Calculated properties

Within HSE06 hybrid DFT, In_Ga⁰ in hexagonal Ba3In3Ga2 intermetallic [P63/mmc, #194] (simulation box of 32 atoms) is found to have a density of states within about 0.4 eV of the Fermi level of 0.411 states/eV per atom.
Within DFT (PBEsol), Sb_P (site 1 of 2) in monoclinic Al3PAs2 [Pm, #6] (on 1 of 8 sublattice sites) is found to have a substitution energy of 1.14 eV.
Within DFT (PBEsol), BaSrMgGa2As4 [Cm] is found to have a volume of 24.3 Å³/atom.
V_P⁰ (site 1 of 2) in monoclinic rubidium potassium gold phosphide RbK3Au2P2 [Pm, #6] (simulation box of 32 atoms) was studied in DFT-LDA (remark: doubtful), where its net spin moment of the cell equals 0.211 μB and its largest spin moment on one atom equals 0.025 μB.
Within SCAN+rVV10, V_Mg⁰ (site 1 of 3) in rhombohedral magnesium tantalum nitride Mg5Ta3N8 [R-3m, #166] (simulation box of 32 atoms) is found to have a density of states within about 0.4 eV of the Fermi level of 0.017 states/eV per atom.
Within optB88-vdW, a (10-10) slab of hexagonal close-packed Ba (film thickness 15.0 Å) is found to have a density of states within about 0.2 eV of the Fermi level of 1.497 states/eV per atom.
AlPSiS [P3m1] was studied in HSE06+D3, where its electron effective mass equals 0.55 m_e.
Pb_Ag (site 1 of 3) in tetragonal silver tantalum niobium telluride Ag6TaNbTe8 [P-4m2, #115] (on 1 of 12 sublattice sites) was studied in LAK, where its net spin moment of the cell equals 1 μB and its largest spin moment on one atom equals 0.504 μB.
Within BEEF-vdW, Rh_Sb⁰ (site 2 of 3) in tetragonal strontium rhodium silver antimonide Sr2Rh3AgSb4 [P-4m2, #115] (30-atom supercell, referenced to the pure elements) (remark: doubtful: it includes the strain energy of another functional's geometry) is found to have a formation energy of 0.96 eV.
Within HSE06 hybrid DFT, a (1 0 0) slab of tetragonal RuNiLaBaO6 [I-4, #82] (film thickness 8.3 Å) is found to have a largest spin moment on one atom of 1.810 μB.
Within HSE06 hybrid DFT, a (1 1 0) slab of tetragonal Fe3Pt2Ni5 intermetallic [P4/mmm, #123] (film thickness 7.3 Å) (remark: doubtful: the run may have ended in a false, metastable or unconverged electronic or spin state) is found to have a work function of 4.54 eV.
V_Co⁰ in monoclinic MnCoNi6 intermetallic [C2/m, #12] (simulation box of 32 atoms) was studied in HSE06 hybrid DFT, where its density of states within about 0.4 eV of the Fermi level equals 0.289 states/eV per atom, its spin polarisation near the Fermi level equals -24.67 % and its largest spin moment on one atom equals 3.932 μB.
Within DFT (PBEsol), monoclinic GaAl2Cd3As3Se3 [Cm, #8] is found to have a formation energy of -0.46 eV/atom.
Hf2ZnC [Cmcm] was studied in DFT (PBEsol), where its density of states within about 0.2 eV of the Fermi level equals 0.401 states/eV per atom, its shear modulus (Hill average) equals 71.48 GPa, its Young's modulus (Hill average) equals 184.7 GPa, its Poisson's ratio (Hill average) equals 0.292, its longitudinal speed of sound in a polycrystal equals 4.547 km/s and its transverse speed of sound in a polycrystal equals 2.464 km/s.
Within HSE06 hybrid DFT, a (10-10) slab of hexagonal magnesium platinum aluminum germanide Mg3PtAl3Ge2 [P-62m, #189] (film thickness 5.8 Å) (remark: doubtful) is found to have a work function of 4.20 eV.
Ti2V3Fe [R-3m] was studied in DFT (PBEsol), where its formation energy equals -0.18 eV/atom.
A (1 1 0) slab of orthorhombic BaPtPdAl2 intermetallic [Cmme, #67] (film thickness 4.5 Å) was studied in r2SCAN meta-GGA, where its surface energy equals 0.81 J/m2.
Ga_i⁰ in tetragonal ScZnGa5 intermetallic [P4/mmm, #123] (simulation box of 28 atoms) was studied in r2SCAN meta-GGA, where its density of states within about 0.4 eV of the Fermi level equals 0.338 states/eV per atom.
Within DFT-LDA, Al_Se⁰ (site 1 of 4) in orthorhombic gallium aluminum selenide GaAl4Se7 [Pmn21, #31] (simulation box of 24 atoms) is found to have a density of states within about 0.4 eV of the Fermi level of 0.144 states/eV per atom.
Within DFT (PBEsol), LaAlPb2 [P-3m1] is found to have a volume of 29.2 Å³/atom.
Within LDA+U, monoclinic AgCuLi2Sr2O4 [C2, #5] (remark: doubtful: it includes the strain energy of another functional's geometry) is found to have an energy of mixing from SrLiCuO2 and SrLiAgO2 in the P-4m2 structure of -13.87 meV/atom.
tetragonal Gd2Pd2In intermetallic [P4/mbm, #127] was studied in PBEsol+SOC, where its density of states within about 0.2 eV of the Fermi level equals 0.710 states/eV per atom, its largest spin moment on one atom equals 6.765 μB and its largest orbital moment on one atom, in size equals 0.049 μB.
Within TM, a (10-10) slab of trigonal Pt7Au2 intermetallic [P-31m, #162] (film thickness 8.4 Å) (remark: doubtful: it includes the strain energy of another functional's geometry) is found to have a surface energy of 2.22 J/m2.
Ag_Rh⁰ in rhombohedral Ba8Rh3Ag intermetallic [R-3m, #166] (24-atom supercell, referenced to the pure elements) was studied in rev-vdW-DF2 (remark: doubtful: it includes the strain energy of another functional's geometry), where its formation energy equals -0.20 eV.
Within r2SCAN meta-GGA, B_C in tetragonal FeHgC4N4S4 [I-4, #82] (doped with 25% boron) is found to have a lattice constant a of 11.08 Å, a lattice constant c of 4.734 Å, a mean distance from the doped site to its nearest neighbour of 1.287 Å and a change in volume per atom of 2.687 %.
cubic lanthanum germanide La4Ge3 [I-43d, #220] was studied in SCAN (remark: doubtful), where its density of states within about 0.4 eV of the Fermi level equals 0.418 states/eV per atom.
A (11-20) slab of hexagonal SrPd2In intermetallic [P63/mmc, #194] (film thickness 9.2 Å) was studied in r2SCAN meta-GGA, where its surface energy equals 0.93 J/m2.
A (11-20) slab of rhombohedral ScHf2Zr4 intermetallic [R-3m, #166] (film thickness 6.4 Å) was studied in HSE06 hybrid DFT, where its work function equals 3.17 eV.
A (1 0 0) slab of monoclinic Sc5Co intermetallic [C2/m, #12] (film thickness 10.1 Å) was studied in r2SCAN meta-GGA, where its density of states within about 0.2 eV of the Fermi level equals 1.289 states/eV per atom.
Within HSE06 hybrid DFT, Eu2GeSe4 [P21] is found to have a largest spin moment on one atom of 6.946 μB. In the lab, it shows an ordered moment of 6.92 μB (for Eu, 2.2 K, saturation magnetisation at 5.5 T).
Within DFT (PBEsol), the (100) surface of Ba2TaAs3 [Cmcm] (19.2 Å film) is found to have a work function of 2.30 eV.
Within HSE12, Pb_Sn (3-fold site) in triclinic Y3Co2Sn3 intermetallic [P-1, #2] (on 1 of 12 sublattice sites) is found to have a density of states within about 0.4 eV of the Fermi level of 0.382 states/eV per atom.